DFT results

Calculations on a two-dimensional (2D) nanosheet of rhombohedral Sb2SSe2 [R3m] (3-layer) with HSE03 yield a calculated smallest direct gap of 0.324 eV. Experiment gives Sb2SSe2 (alloy, Pnma) a band gap of 1.25 eV (nanostructure, optical absorption). With HSE, we obtain for the (110) surface of Heusler Ni2MgSb (d_slab = 4.3 Å) a calculated band gap of 0.00 eV. With MACE-MPA-0 (machine-learned potential), we obtain for Pd3Au7 [C2/m] a bulk modulus of 142 GPa. Calculations on the (110) surface of Mg2Pd2In3 [C2/m] (7.8 Å film) with DFT-LDA yield a density of states within about 0.2 eV of the Fermi level of 0.416 states/eV per atom. With SevenNet-0 (machine-learned potential), we obtain for the (001) surface of tetragonal MgK2H4 [I4/mmm] (d_slab = 13.4 Å) a surface energy of 0.11 J/m². With GGA-PBEsol, we obtain for a neutral indium-on-lanthanum antisite in tetragonal InLaO [P4/nmm] (simulation box of 24 atoms) a density of states within about 0.4 eV of the Fermi level of 0.392 states/eV per atom. With GGA-PBEsol, we obtain for a (110) film of MgTiCuIn (about 11 Å thick, with Ga for the outermost In) a mean distance to the nearest neighbour of 2.650 Å, a height between the outermost atoms of 8.916 Å and a distance from a replaced site to the nearest atom of the rest of the film of 2.810 Å. Calculations on the (001) surface of orthorhombic VPbO3Cl [Pnma] (d_slab = 10.7 Å) with GGA-PBEsol yield a calculated smallest direct gap of 1.847 eV. Experiment gives bulk VPbO3Cl (Pnma) a band gap of 2.25 eV (powder, diffuse reflectance). With r²SCAN, we obtain for the neutral lanthanum vacancy (site 1 of 2) in tetragonal La4CaTe5 [I4/mmm] (simulation box of 50 atoms) a density of states within about 0.4 eV of the Fermi level of 0.523 states/eV per atom. Calculations on a neutral potassium-on-calcium antisite in monoclinic SnCaK2O4 [P2/m] (32-atom supercell, referenced to the pure elements) with HSE (remark: doubtful: it includes the strain energy of another functional's geometry) yield a formation energy of 6.50 eV. Calculations on a fluorine-on-oxygen substitution (4-fold site) in tetragonal Zr3SiO8 [I-42m] (1 of 32 replaced) with HSE yield a lattice constant a of 4.966 Å, a lattice constant c of 10.43 Å, a mean distance from the doped site to its nearest neighbour of 1.805 Å and a change in volume per atom of 0.722 %. With MVS, we obtain for monoclinic AuPd5 [C2/m] a density of states within about 0.2 eV of the Fermi level of 1.766 states/eV per atom. Calculations on the neutral yttrium vacancy (site 1 of 3) in tetragonal ordered YIn0.2Al0.8 [P4/mmm] (simulation box of 40 atoms) with r²SCAN yield a density of states within about 0.4 eV of the Fermi level of 0.505 states/eV per atom. With WC, we obtain for CdAl4SbAs3Se [Pm] (remark: doubtful: it includes the strain energy of another functional's geometry) a formation energy of -0.40 eV per atom. With HSE, we obtain for a neutral Nb vacancy in Ta3NbC2N2 [P-6m2] (32-atom cell, from the pure elements) (remark: doubtful: it includes the strain energy of another functional's geometry) a formation energy of 4.83 eV. Calculations on monoclinic ordered WTe1.75S0.25 [Pm] with PET-MAD-S 1.6 (machine-learned potential) (remark: doubtful: it includes the strain energy of another functional's geometry) yield a formation energy of -0.17 eV per atom. With BLYP, we obtain for an aluminum-on-germanium substitution in rhombohedral NiIrGe2Si2 [R-3m] (1 of 8 replaced) a density of states within about 0.4 eV of the Fermi level of 0.309 states/eV per atom. Calculations on a neutral Hf vacancy (6-fold site) in Hf4C3Ge [P63/mmc] (48-atom cell) with DFT-LDA yield a density of states within about 0.4 eV of the Fermi level of 0.221 states/eV per atom. With N12, we obtain for the (11-20) surface of rhombohedral AuK2Cs3As2 [R-3m] (d_slab = 14.9 Å) an electron affinity of 1.71 eV. Calculations on a manganese-on-ruthenium substitution (site 2 of 2) in tetragonal Ru3Nb [I4/mmm] (1 of 24 replaced) with r²SCAN yield a lattice constant a of 3.855 Å, a lattice constant c of 7.845 Å, a mean distance from the doped site to its 12 nearest neighbours of 2.763 Å and a change in volume per atom of 0.134 %. With PBEsol+DMFT, we obtain for the neutral cobalt vacancy (site 3 of 3) in monoclinic NiCo3Ge8 [C2] (simulation box of 36 atoms) a largest lasting moment of a d shell in the paramagnet of 0.090 μB and a largest instantaneous moment of a d shell of 1.357 μB. With r²SCAN, we obtain for the neutral silver vacancy in rhombohedral AgPd2B [R3m] (simulation box of 28 atoms) a mean outward shift of the defect site's first shell of neighbours of 0.001 Å and a largest shift of a host atom of 0.067 Å. Calculations on a film, in (110) orientation, of IrSr2 (ca. 8 Å thick, outermost iridium exchanged for cobalt) with HSE yield a net magnetic moment of 0.47 μB per atom. With HSE12s, we obtain for the (001) surface of L-Mg2NF (d_slab = 5.0 Å) a calculated band gap of 2.52 eV. Calculations on the (100) surface of orthorhombic Ti2CaN3 [Immm] (d_slab = 9.9 Å) with GGA-PBEsol yield a work function of 2.47 eV. With PET-OMat-S (machine-learned potential), we obtain for the (11-20) surface of rhombohedral AlCuAg2Sc4 [R-3m] (d_slab = 11.8 Å) a surface energy of 1.12 J/m². Calculations on rhombohedral WIr3ZrHf [R3m] with optB88-vdW yield a density of states within about 0.4 eV of the Fermi level of 0.789 states/eV per atom. Calculations on In substituting for Co in Cu2CoSiO5 [C2/m] (1 in 4) with r²SCAN yield a substitution energy of -0.84 eV. Calculations on monoclinic W2ZrHfC4 [C2/m] with GGA-PBEsol yield a volume of 11.2 Å³ per atom. With AM05, we obtain for tetragonal LaCaBa [P4/nmm] a density of states within about 0.4 eV of the Fermi level of 1.361 states/eV per atom. Calculations on AuAgIn [P4/nmm] with r²SCAN yield a density of states within about 0.2 eV of the Fermi level of 0.317 states/eV per atom. Calculations on a palladium-on-iridium substitution in tetragonal InIr2Sc [P4/mmm] (1 of 16 replaced) with MACE-MPA-0 (machine-learned potential) yield a substitution energy of -0.35 eV.